Simulation summary

DFT (r2SCAN) gives CuSO4 (space group P21/m) an average volume per atom of 11.2 Å³ per atom. When CuSO4 (Pnma) is measured, the volume is 11.30 Å³/atom (diffraction). DFT (r2SCAN) gives Sr₃GdMn₂O₈ (space group Amm2) a ρ_calc of 6.08 g cm⁻³, an E_hull (compound itself excluded from the hull) of 7 meV atom⁻¹, an atomisation energy per atom of 5.65 eV per atom and a DOS at E_F of 0.06 per eV per atom. DFT (r2SCAN) predicts that SrBiF₆ (space group Cmme) has a ρ_calc of 5.68 g cm⁻³, an atomisation energy per atom of 4.13 eV per atom and a DOS at E_F of 0.33 per eV per atom. HSEsol gives ordered CdI₀.₅Cl₁.₅ (space group P3̄m1) an average volume per atom of 29.7 Å³ per atom. r2SCAN+U gives KMnF₆ (space group C2/m) a ρ_calc of 3.13 g cm⁻³ and an E_hull (compound itself excluded from the hull) of 52 meV atom⁻¹. hybrid DFT (HSE06) predicts that La₂ScCl₉ (space group P6₃) has a calculated E_gap of 5.22 eV. PBEsol+DMFT at 600 K, paramagnetic gives LaMnO3 (space group R-3c) (double counting: following, kelvin: 600) a paramagnetic DMFT band gap of 0.0 eV, a maximum persistent local moment μ_loc (one Cartesian component, paramagnetic DMFT) of 3.9 μ_B and a largest equal-time local moment along one axis in DMFT of 3.99 μ_B. As measured, LaMnO3 (orthorhombic perovskite, Pnma) has an optical gap of 1.1 eV. DFT (r2SCAN) predicts that Cr2VS4 (space group C2/m) has an average volume per atom of 16.9 Å³ per atom.